When LaTaO4 in P-4m2 is calculated with MACE-MPA-0+D3(BJ) (machine-learned potential), the volume is 12 Å³ per atom. When LaTaO4 (Cmc21) is measured, the volume is 13.63 Å³/atom (diffraction).